DFT results

Formula  Space group  System  Method  Remark  Result  experimental value
Al4P2AsSb  Cm  -1.5% uniaxial strain along [010]  GGA-PBE  -  hole mass (harmonic mean over directions) 0.256 m_e; energy relative to the unstrained cell 1.807 meV/atom; uniaxial stress, positive in tension -1.616 GPa  -
NbRh  Pmma  +2% uniaxial strain along [010]  GGA-PBE  -  density of states within about 0.2 eV of the Fermi level 1.071 states/eV per atom; mean Fermi velocity 3.820 10⁵ m/s  -
MgCdGa$_{4}$O$_{8}$  F$\bar{4}$3m  -  GGA-PBE  -  bulk modulus 158 GPa  -
Cd$_{3}$AsBi  Cmme  -  GGA-PBE  -  volume 29.8 Å³/atom  -
zinc-blende SnGe  -  -  r²SCAN  -  density of states within about 0.2 eV of the Fermi level 0.015 states/eV per atom; shear modulus (Hill average) 36.18 GPa; Young's modulus (Hill average) 89.05 GPa; energy relative to the P3m1 structure -59.55 meV/atom; Poisson's ratio (Hill average) 0.231; Vickers hardness (empirical estimate) 5.463 GPa  -
rock-salt NiO  -  -1% biaxial strain in the (001) plane  GGA-PBEsol  not the ground state  density 7.201 g/cm³; mean distance to the nearest neighbour 2.035 Å; shortest distance from Ni to its first shell of neighbours 2.035 Å; longest distance from Ni to its first shell of neighbours 2.080 Å; strain normal to the (001) plane 1.215 %  unstrained NiO (bunsenite, Fm-3m): density = 6.809 g/cm³ (X-ray density)
ScBi$_{2}$AlO$_{6}$  P$\bar{6}$m2  -  DFT-LDA  -  volume 13.4 Å³/atom  -
MgGeO$_{3}$  Cm  -  MACE-MPA-0 (machine-learned potential)  without LO-TO splitting  highest zone-center phonon frequency 765 cm-1  MgGeO3 (R-3): highest zone-centre phonon = 719 cm⁻¹ (powder, 293 K, Raman spectroscopy)